[CHGNet 0.3.0 (machine-learned potential)] D1a WNi4, ε_[100] = -1%, uniaxial: wavenumber of the lowest-lying optical phonon at the Brillouin zone centre (negative if imaginary) = 110.0 cm-1
[r2SCAN meta-GGA] Ba1 Hf1 N2 [P4/nmm]: formation energy = -1.65 eV/atom
[DFT-LDA] zinc telluride [P6422]: volume = 24.3 Å³ per atom; vs measured: ZnTe (F-43m): volume = 28.22 Å³/atom (diffraction)
[GGA-PBEsol] C2 N2 Nb3 V1 [P3m1]: theoretical energy gap = 0.00 eV
[r2SCAN meta-GGA] Ba1 Eu4 Y1 [P4/mmm] (remark: doubtful: it relaxed to a cell whose proportions differ from the given one's by over 8%): wavenumber of the lowest-lying optical phonon at the Brillouin zone centre (negative if imaginary) = 32.83 cm-1
[PET-OMat-S (machine-learned potential)] Au3 Pb1 Sr2 [R-3m]: bulk modulus B_0 = 50 GPa
[r2SCAN meta-GGA] MoGe [P4/nmm]: density = 9.238 g/cm³, nearest-neighbor distance averaged over all atoms = 2.635 Å, lattice parameter a = 3.272 Å, unit cell dimension c = 5.661 Å, mean Ge-site bond distance (CN = 14) = 2.886 Å
[GGA-PBEsol] Cs1 Nb1 S3 [Amm2]: volume = 27.6 Å³ per atom
[HISS] Ca2 Cu1 P2 Pd1 [P-6m2]: volume = 19.2 Å³ per atom
[r2SCAN meta-GGA] Al3 As3 Ga2 Sb2 [Cm], +0.5% equibiaxial strain in (001): wavenumber of the lowest-lying optical phonon at the Brillouin zone centre (negative if imaginary) = 57.32 cm-1
[SevenNet-0 (machine-learned potential)] Cl5 Li1 Sn2 [P1]: wavenumber of the lowest-lying optical phonon at the Brillouin zone centre (negative if imaginary) = 41.47 cm-1
[PBEsol+DMFT] Nb3 Ta2 Zr1 [P4/mmm]: largest paramagnetic-state d-shell local moment at long times = 0.169 μB, highest instantaneous on-site magnetic moment of the d electrons = 1.762 μB, effective mass enhancement = 1.071
[WC] Cu1 Pt2 Zn1 [I4/mmm]: density of states within about 0.2 eV of the Fermi energy = 0.368 states/eV per atom, Fermi-surface average of v_F = 7.673 10⁵ m/s
[r2SCAN+rVV10] Ga1 Ir1 Ru1 V1 [F-43m]: total magnetic moment per atom = 0.25 Bohr magnetons per atom
[r2SCAN+D3(BJ)] ZrTaSnS6 [P3m1]: volume = 21.6 Å³ per atom
[GGA-PBEsol] BaSr2Ga [P4/mmm]: density of states within about 0.2 eV of the Fermi energy = 1.216 states/eV per atom, Fermi-surface average of v_F = 2.599 10⁵ m/s, arithmetic mean of the Voigt and Reuss shear moduli = 11.30 GPa, polycrystalline Young's modulus (Hill) = 27.66 GPa, elastic constant C11 = 36.03 GPa, elastic constant C12 = 7.09 GPa
[HSE06 hybrid DFT] Ac2 Lu2 S1 Te5 [Cm], -2.4% equibiaxial strain in (010): theoretical energy gap = 0.62 eV
[RS-DDH] K4 S1 Se1 [R-3m]: theoretical energy gap = 4.10 eV
[r2SCAN meta-GGA] Au1 Cd1 Ni1 Sr1 [R3m], +1.5% equibiaxial strain in (11-20): volume = 23.8 Å³ per atom
[r2SCAN meta-GGA] Cu1 K2 Rb1 Se2 [I4/mmm]: theoretical lowest direct bandgap = 1.871 eV
[HSE06 hybrid DFT] Ag1 In1 Se1 Sn1 Te3 [P1]: mean Se–neighbor distance (3 nearest neighbors) = 2.636 Å
[GGA-PBEsol] Ta5W [P-3m1] (remark: without LO-TO splitting): highest phonon wavenumber at q = 0 (without LO–TO splitting) = 180 cm-1
[DFT-LDA] Co2 Ni1 Ta1 [P4/mmm]: total magnetic moment per atom = 0.17 Bohr magnetons per atom
[r2SCAN meta-GGA] silver thioaluminate [P-4m2], at 1.5 GPa (remark: without LO-TO splitting): highest phonon wavenumber at q = 0 (without LO–TO splitting) = 478 cm-1
[PET-OMat-S (machine-learned potential)] Mo6 Ta2 W1 [P-31m]: wavenumber of the lowest-lying optical phonon at the Brillouin zone centre (negative if imaginary) = 115.7 cm-1
[GGA-PBEsol] Ag1 Cu4 Y1 [F-43m]: bulk resistivity at room temperature = 27.7 μΩ-cm
[r2SCAN meta-GGA] PbHg2MgS4 [I-4]: conduction-band effective mass = 1.05 m_0
[HSE06 hybrid DFT] Cd2 Hg1 S2 Te1 [Imm2], (010) biaxial strain, ε_∥ = +3%, ε_⊥ = 0: theoretical energy gap = 0.81 eV
[vdW-DF3-opt1] Ca3SiO [Imma]: volume = 20.2 Å³ per atom; vs measured: Ca3SiO (Pnma): volume = 20.98 Å³/atom (diffraction)
[GGA-PBEsol] Au2 Mo1 Pd2 [P-3m1]: density of states within about 0.2 eV of the Fermi energy = 0.801 states/eV per atom, arithmetic mean of the Voigt and Reuss shear moduli = 38.84 GPa, polycrystalline Young's modulus (Hill) = 109.3 GPa, elastic constant C11 = 277.8 GPa, elastic constant C12 = 219.6 GPa, elastic constant C13 = 127.0 GPa
[r2SCAN+D3(BJ)] H1 Ta1 Te2 [R3m]: hole effective mass m_h* harmonically averaged over directions = 1.125 m_0
[DFT-LDA] RbK4F5 [C2/m] (remark: doubtful: it includes the strain energy of another functional's geometry): formation energy = -2.90 eV/atom